Calculated properties

Crystal	Symmetry	Case	Method	Remark	Result	experimental value
ordered Hf₀.₅Zr₀.₅TiPd	I4/mmm	I4/mmm order with 80% unlike pairs	DFT (PBEsol)	-	DOS within ~0.4 eV of EF 0.761 states/eV per atom; E − E(I4/mmm order, 100% unlike pairs) 0.124 meV/atom	-
Li₂ZnBr₂I₂	P1	-1% uniaxial strain along [010]	SG4	-	average volume per atom 30.6 A^3/atom	-
Ta3Nb2VAs3P3	C2	+4.5% uniaxial strain along [001], other dimensions held	DFT (r2SCAN)	-	avg. NN distance rNN 2.550 Å; shortest As–neighbor distance in the first coordination shell 2.578 Å; largest As–ligand distance in the first coordination shell 2.705 Å	-
Ba₂Au₃In₄Ga	P4̄m2	-	optB86b-vdW	-	calculated band-gap energy 0.00 eV	-
Nb₃Al	P4/mmm	-	DFT (r2SCAN)	-	elastic stiffness constant C33 259.2 GPa; elastic stiffness constant C44 55.00 GPa; Poisson's ratio (Hill) 0.337; aggregate compressional wave velocity VP 5.799 km s⁻¹; speed of sound (shear waves, polycrystal) 2.873 km s⁻¹; ΘD (elastic) 370.3 K	Nb3Al (Pm-3n): longitudinal speed of sound 5.76 km/s (polycrystal, 300 K), Debye temperature 283 K (calorimetric, low-temperature specific heat)
B1 GaN	-	+1.5% biaxial strain in the (110) plane	DD-RSH-CAM	-	calculated direct band gap 3.830 eV	unstrained GaN (P63mc): band gap 3.3 eV (298 K)
MgSiO3 post-perovskite	Cmcm	-	DFT (PBEsol)	-	Hill shear modulus 122.2 GPa; modulus of elasticity (Hill average) 307.9 GPa; Poisson's ratio (Hill) 0.260; aggregate compressional wave velocity VP 9.607 km s⁻¹; speed of sound (shear waves, polycrystal) 5.475 km s⁻¹	MgSiO3 (Pbca): Poisson's ratio 0.215 (295 K, Voigt-Reuss-Hill average of measured elastic constants); MgSiO3 (orthorhombic): shear modulus 75.67 GPa (single crystal, 298 K, Hill average from single-crystal elastic constants, Brillouin scattering); MgSiO3 (perovskite, Pnma): longitudinal speed of sound 10.88 km/s (298 K), transverse speed of sound 6.69 km/s (298 K, isotropic average); MgSiO3 (phase not stated): Young's modulus 90 GPa (ceramic)
Sn₂GeSe₆	-	isolated sheet, +0.5% biaxial strain in its plane	PBEsol+D3(BJ)	-	conduction band minimum below the vacuum level 5.42 eV	-
LiIn₅S₄Se₄	P4̄2m	+1% uniaxial strain along [110]	DFT (r2SCAN)	-	mean transverse normal strain -0.269 %	-
MoNi₂Cu	P4/mmm	-	DFT (r2SCAN)	-	DOS within ~0.2 eV of EF 0.700 states/eV per atom; mean carrier speed at the Fermi energy 3.835 10⁵ m/s	-
TiRhCu₄	F4̄3m	-	r2SCAN-L	-	DOS within ~0.2 eV of EF 0.765 states/eV per atom	-
GaVO4	Pnc2	-	DFT (r2SCAN)	-	average volume per atom 9.8 A^3/atom	-
Zn₅OTe₄	I4̄	-	SevenNet-0 (machine-learned potential)	-	Hill shear modulus 15.99 GPa; modulus of elasticity (Hill average) 43.77 GPa; elastic stiffness constant C11 73.14 GPa; elastic stiffness constant C12 45.24 GPa; elastic stiffness constant C13 49.16 GPa; elastic stiffness constant C33 67.83 GPa	-
Ta₂WFe	P4/mmm	no spin	DFT (LDA)	-	average volume per atom 14.9 A^3/atom	-
S	P2₁/c	at 4 GPa	rev-vdW-DF2	-	average volume per atom 20.0 A^3/atom	S (P21/c) at ambient pressure: volume 24.41 Å³/atom (diffraction)
CdCl2-type CoCl2	R-3m	-	rev-vdW-DF2	-	Hill shear modulus 11.16 GPa; modulus of elasticity (Hill average) 29.47 GPa; elastic stiffness constant C11 63.97 GPa; elastic stiffness constant C12 33.43 GPa; elastic stiffness constant C13 10.66 GPa; elastic stiffness constant C33 32.73 GPa	-
BaLi₂GeS₄	I4̄2m	-	DFT (PBEsol)	-	ΔHf -1.30 eV/atom	-
AuAg₂Sn₄	C2/m	-	vdW-DF2	doubtful: it includes the strain energy of another functional's geometry	ΔHf 0.21 eV/atom	-
Te	P3₁21	-	hybrid DFT (HSE06)	-	unit-cell parameter a 4.657 Å; lattice constant c 5.799 Å; ρ 5.837 g cm⁻³; avg. NN distance rNN 2.794 Å; shortest Te–neighbor distance in the first coordination shell 2.794 Å; largest Te–ligand distance in the first coordination shell 2.794 Å	a = 4.457, c = 5.927 Å (hexagonal), density 6.24 g/cm³ (hexagonal-rhombohedral, metallic)
Ti₃V₂	R3̄m	-	MACE-MPA-0 (machine-learned potential)	-	average volume per atom 15.3 A^3/atom	-
Ga₂SiSe	I4̄2d	+1.5% shear strain between [100] and [001]	DFT (r2SCAN)	-	calculated direct band gap 1.443 eV	-
Ag₂In₃Bi	Fmm2	-	WC	-	DOS within ~0.2 eV of EF 0.430 states/eV per atom	-
Zr₅Ge	P6̄2m	-	OFR2	-	DOS within ~0.2 eV of EF 0.956 states/eV per atom	-
D022-type Ni₃Al	-	-	DFT (PBEsol)	-	elastic stiffness constant C33 232.6 GPa; elastic stiffness constant C44 137.8 GPa; Poisson's ratio (Hill) 0.331; aggregate compressional wave velocity VP 6.297 km s⁻¹; speed of sound (shear waves, polycrystal) 3.166 km s⁻¹; ΘD (elastic) 476.1 K	Ni3Al (Pm-3m): Poisson's ratio 0.305 (polycrystal, 298 K), Debye temperature 438 K (from elastic constants, Leibfried method)